Calculated properties

## tetragonal CsLa2Br5 [I4/mcm, no. 140]
r²SCAN+rVV10 results
formation energy: -2.05 eV per atom

## monoclinic SnIr2S3 [P21, no. 4]
r²SCAN+rVV10 results
compression modulus: 164 GPa

## α-GeTe [R3m]
LDA results
formation energy: -0.09 eV per atom
measured: formation enthalpy -49.5 kJ/mol, or -0.2565 eV/atom (powder, 298 K)

## orthorhombic PdICl [Pca21, no. 29]
r²SCAN+rVV10 results
magnetic moment: 0.00 μ_B/atom

## NaHf2VF11 [C2/m]
r2SCAN results
magnetic moment: 0.00 μ_B/atom

## hexagonal barium cobaltite
r2SCAN results
ωp,min over all directions: 0.77 eV
largest principal value of the plasma frequency tensor: 2.57 eV
RMS Fermi velocity vF,rms: 1.56 10⁵ m/s
ρ0λ: 33.3 10⁻¹⁶ Ω m²
best-axis ρλ product: 14.7 10⁻¹⁶ Ω m²
ρλ figure of merit along the least favorable axis: 90.3 10⁻¹⁶ Ω m²

## rhombohedral Ta3As2Te2 [R-3m, no. 166]
r2SCAN results
mean atomic volume: 21.9 Å3/atom

## orthorhombic Li2PdO2 [Immm, no. 71]
HSE06 results
formation energy: -1.45 eV per atom